Computed values

Experimentally, ZnSe (zincblende, F-43m) at ambient pressure has a highest zone-centre phonon of 207 cm⁻¹ (Raman scattering).
Q: What does GGA-PBEsol give for cubic zinc selenide (under 1.5 GPa pressure) (remark: without LO-TO splitting)?
A: The highest optical phonon frequency at Γ is 218 1/cm.

Task: estimate the PET-OMAD-S (machine-learned potential) result for WTaC in P3m1, #156 (same cell size and shape as TaNbC) (remark: without LO-TO splitting).
Answer: highest optical phonon frequency at Γ 629 1/cm

In experiments on Li2CN2 (I4/mmm), the highest zone-centre phonon is 2035 cm⁻¹ (powder, diffuse-reflectance FTIR).
Task: estimate the WC result for lithium cyanamide (Li₂CN₂) in I4/mmm, #139 (remark: without LO-TO splitting).
Answer: highest optical phonon frequency at Γ 2040 1/cm

When PbS (Fm-3m) is measured, the highest zone-centre phonon is 65 cm⁻¹ (at 300 K).
Q: What does LDA give for galena (lead(II) sulfide) in Fm3̄m, #225 (remark: without LO-TO splitting)?
A: The highest optical phonon frequency at Γ is 79 1/cm.

Q: What does LDA+U give for ZnMgO₂ in R3̄m, #166 (remark: without LO-TO splitting)?
A: The highest optical phonon frequency at Γ is 577 1/cm.

Q: What does PET-OMat-S (machine-learned potential) give for hexagonal GaInO₃ ([0001] axis strained by +1.6%, remaining dimensions unchanged) (remark: without LO-TO splitting)?
A: The highest optical phonon frequency at Γ is 600 1/cm.

Q: What does PET-OMAD-S (machine-learned potential) give for AlGa₂N₃ in P3m1, #156 (remark: without LO-TO splitting)?
A: The highest optical phonon frequency at Γ is 736 1/cm.

Q: What does GGA-PBEsol give for Ti₂CAs in R3̄m, #166 (remark: without LO-TO splitting)?
A: The highest optical phonon frequency at Γ is 597 1/cm.

Task: estimate the EAM (force field) result for Cu₂TaTi in Fm3̄m, #225 (remark: without LO-TO splitting).
Answer: highest optical phonon frequency at Γ 258 1/cm

Experimentally, LiCl (Fm-3m) has a highest zone-centre phonon of 201 cm⁻¹ (film, far-infrared transmission).
Task: estimate the GGA-PBEsol result for B1 lithium chloride (remark: without LO-TO splitting).
Answer: highest optical phonon frequency at Γ 207 1/cm

Task: estimate the r²SCAN result for SnInAu₂ in P6̄m2, #187 (remark: without LO-TO splitting).
Answer: highest optical phonon frequency at Γ 151 1/cm

Q: What does GGA-PBE give for CdAg in Pm3̄m, #221 (remark: without LO-TO splitting)?
A: The highest optical phonon frequency at Γ is 135 1/cm.